First-principles data

Within PBEsol, Mn2Fe2CoNi3 [P4mm, #99] (at 20 GPa) (remark: doubtful) is found to have a net magnetic moment μ of 0.80 Bohr magnetons per atom.
SnPtTe4 [P3m1, #156] was studied in LDA, where its near-Fermi-level density of states (DOS, window half-width ≈ 0.2 eV) equals 0.410 states/eV per atom.
As measured, Cs2PtC2 (P-3m1) has a volume of 28.71 Å³/atom (diffraction). Within LDA, Cs2PtC2 [P-3m1, #164] is found to have a V/N of 26.9 Å³/atom.
Within rev-vdW-DF2, Ge2Ga2Te5 [P-3m1, #164] is found to have a V/N of 27.1 Å³/atom.
Within EAM (force field), PtAu [Pm-3m, #221] is found to have a bulk modulus of 226 GPa.
In experiments on Sc2O2S (hexagonal, P63/mmc), the formation enthalpy is -1828 kJ/mol (298 K). Sc2O2S [I4/mmm, #139] was studied in PBEsol, where its formation energy equals -2.99 eV per atom.
Within PBEsol, a two-dimensional structure of MnBr2 (with the lattice vectors of FeBr2) is found to have a net magnetic moment μ of 1.67 Bohr magnetons per atom.
Mo2SeTe3 [P3m1, #156] was studied in optB88-vdW, where its V/N equals 25.7 Å³/atom.
RbAgCl2 [P-3m1, #164] was studied in PBE, where its calculated Eg^dir equals 2.588 eV.
Within LDA, t-Se ((0001)-plane biaxial strain: -3.6%) is found to have a lowest zone-centre optic mode frequency (negative when imaginary) of 133.7 cm⁻¹.
When unstrained BN (zincblende, F-43m) is measured, the band gap is 6.2 eV (298 K). Within GW (G0W0 from LDA), BN [F-43m] (-3% uniaxial strain along [111]) is found to have a calculated band gap Eg of 6.22 eV.
BiGaN2 [R-3m, #166] was studied in PBE, where its near-Fermi-level density of states (DOS, window half-width ≈ 0.2 eV) equals 0.068 states/eV per atom.
Experimentally, BeF2 (P6222) has a volume of 12.43 Å³/atom (diffraction). Within PBE, BeF2 [Fm-3m, #225] is found to have a V/N of 7.9 Å³/atom.
C [R-3m, #166] ((0001)-plane biaxial strain: +1.2%) was studied in vdW-DF2, where its ΔE vs. the undeformed cell equals 8.726 meV per atom and its avg. in-plane stress (+ = tension) equals 12.40 GPa.
Within MACE-MPA-0 (machine-learned potential), W5Nb [Cmmm, #65] is found to have a G_VRH of 130.2 GPa and a polycrystalline Young's modulus (Hill) of 345.6 GPa.
Measurements on unstrained Ni3TeO6 (R3) find a volume of 10.37 Å³/atom (292 K, diffraction). Ni3TeO6 [R3, #146] ((0001)-plane biaxial strain: -3%) was studied in PBEsol, where its V/N equals 9.9 Å³/atom.
Within SevenNet-0 (machine-learned potential), Pd4GeSi [P-6m2, #187] is found to have a V/N of 14.8 Å³/atom.
Within PBEsol, BaSrZr2O6 [Amm2] is found to have a V/N of 14.3 Å³/atom.
CsLaCl4 [R-3m] (at 4.5 GPa) was studied in PBEsol, where its V/N equals 28.5 Å³/atom.
ScAlN2 [Cm, #8] was studied in HSEsol, where its calculated band gap Eg equals 1.86 eV.
Zr2S3Te [R-3m, #166] was studied in r2SCANh, where its calculated Eg^dir equals 0.216 eV.
Within LDA, CsMgF3 [Pm-3m] (+2.4% biaxial strain in the (001) plane) is found to have an average high-frequency dielectric constant of 2.497, a polarization-averaged long-wavelength refractive index of 1.580 and a birefringence Δn (ne − no) of 0.000.
Measurements on Co (Fm-3m) find a C12 of 160 GPa (298 K) and a C44 of 92 GPa (298 K). Measurements on Co (cubic close-packed (fcc), nanocrystalline, Fm-3m) find an ordered moment of 1.8 μB (film, 21.6 nm, for Co, 300 K, SQUID magnetometry). Co [Fm-3m] was studied in r2SCAN, where its elastic modulus C12 equals 170.8 GPa, its elastic modulus C44 equals 164.6 GPa and its largest atomic spin magnetic moment equals 1.969 Bohr magnetons.
When GaAlO3 (alloy, R-3c) is measured, the band gap is 6.45 eV (film, XPS energy-loss onset). Within HSEsol, monoclinic GaAlO3 (-0.8% axial strain in the [100] direction) is found to have a calculated Eg^dir of 5.418 eV.
Within r2SCAN, LiLaTi2O6 [P4/mmm, #123] is found to have a formation energy of -3.33 eV per atom.
Within PBE+U, Cs4K2Fe2O5 [P42/mnm] is found to have a net magnetic moment μ of 0.00 Bohr magnetons per atom.
Experiment gives unstrained Li2MnO3 (C2/m) a volume of 8.24 Å³/atom (diffraction). layered Li2MnO3 (-1.6% axial strain in the [010] direction) was studied in CHGNet 0.3.0 (machine-learned potential), where its V/N equals 8.6 Å³/atom.
Within PBEsol, orthorhombic BaCl2 ((100)-plane biaxial strain: -0.75%) is found to have a ΔE vs. the undeformed cell of 0.640 meV per atom and an avg. in-plane stress (+ = tension) of -0.445 GPa.
Within vdW-DF-cx, Ni3Au3Sn2 [Amm2, #38] is found to have a V/N of 15.8 Å³/atom.
In the lab, LiMnAs (LiMnP type, P4/nmm) shows a density of 4.02 g/cm³ (measured density). Within PBEsol, LiMnAs [P4/nmm, #129] is found to have a lattice parameter along the a axis of 3.679 Å, a unit-cell parameter c of 6.353 Å, a crystallographic density Dx of 5.284 g/cc, a nearest-neighbor distance averaged over all atoms of 2.479 Å, a minimum first-shell distance around Li of 2.659 Å and a longest Li–neighbour distance in the first coordination sphere of 2.845 Å.
Within LDA, Ga3Al2Sb3Bi2 [R3m, #160] (remark: doubtful: it includes the strain energy of another functional's geometry) is found to have a formation energy of -0.08 eV per atom.
When ZnSe (F-43m) is measured, the volume is 22.76 Å³/atom (diffraction). Within RPBE+D4+SOC, zinc-blende ZnSe [F-43m, #216] is found to have a V/N of 22.5 Å³/atom.